[DFT-HSE06] anti-K2NiF4-type Ca₄As₂O, (100) surface plane, 11.2-Å-thick slab: theoretical band gap = 0.34 eV
[DFT-HSE06] alpha-cristobalite SiO2 [P41212], (001) surface, 7.0 Å film: theoretical band gap = 5.32 eV [experiment: SiO2 (P3221): optical gap = 8.5 eV (the onset of absorption, not the exciton's peak, at 80 K, by optical absorption, on a single crystal)]
[HSE06@PBE] CuPt-ordered Ga₀.₅Al₀.₅As, (112̄0) surface plane, 12.0-Å-thick slab: theoretical band gap = 1.55 eV
[r2SCAN+D3(BJ)] wurtzite indium arsenide, (112̄0) surface plane, 10.7-Å-thick slab: theoretical band gap = 1.14 eV [experiment: InAs (wurtzite, P63mc): band gap = 0.48 eV (nanostructure, 10 K, polarized photocurrent spectroscopy)]
[DFT-HSE06] WMoSe4 [Pmma], sheet, 4 layers: theoretical band gap = 1.41 eV [experiment: Mo0.5W0.5Se2 (monolayer, P63/mmc): optical gap = 1.57 eV (monolayer, 300 K, photoluminescence)]
[HSE06@PBE] PbF2 [Fm-3m], (111) surface, 17.0 Å film: theoretical band gap = 5.53 eV [experiment: bulk PbF2 (Fm-3m): band gap = 5.84 eV (298 K, reflectance)]
[DFT-HSE06] hexagonal tungsten disulfide (WS₂) [P6₃/mmc], atomically thin sheet, layer count 1: theoretical band gap = 2.45 eV [experiment: WS2 (P63/mmc): band gap = 2.43 eV (film, 1 layer, UPS and inverse photoemission)]
[DFT-PBEsol] cubic barium chloride, (111) surface plane, 8.4-Å-thick slab: theoretical band gap = 5.45 eV
[HSE06@PBE] Sb2Se3 [Pnma], sheet, 4 layers: theoretical band gap = 1.20 eV [experiment: bulk Sb2Se3 (Pnma): band gap = 1.18 eV (298 K)]
[DFT-PBE] monoclinic tungsten dioxide (WO₂) [P2₁/c]: theoretical band gap = 0.00 eV
[DFT-PBE] rhombohedral Cd₂Zn₂SeTe₃ [R3m], (112̄0) surface plane, 8.9-Å-thick slab: theoretical band gap = 1.42 eV
[DFT-PBEsol] trigonal Ir₂AlSi₂ [P3̄m1], (101̄0) surface plane, 3.6-Å-thick slab: theoretical band gap = 0.00 eV
[DFT-PBEsol] Ga₆Te₃SeS₂, atomically thin sheet: theoretical band gap = 1.03 eV
[DFT-PBE] trigonal germanium disulfide (GeS₂) [P3₂21], (101̄0) surface plane, 11.5-Å-thick slab: theoretical band gap = 1.75 eV [experiment: bulk GeS2 (amorphous): optical gap = 3.07 eV (298 K, Tauc gap)]
[DFT-PBEsol] LaPd2Sb2 [P4/nmm], (100) surface, 9.3 Å film: theoretical band gap = 0.00 eV [experiment: bulk LaPd2Sb2 (CaBe2Ge2 type, P4/nmm): band gap = 0 eV (a metal, no gap)]
[HSE06@PBE] orthorhombic strontium chloride (SrCl₂) [Pnnm], (100) surface plane, 6.6-Å-thick slab: theoretical band gap = 6.41 eV [experiment: bulk SrCl2 (Fm-3m): band gap = 7.5 eV (Cl K and L2)]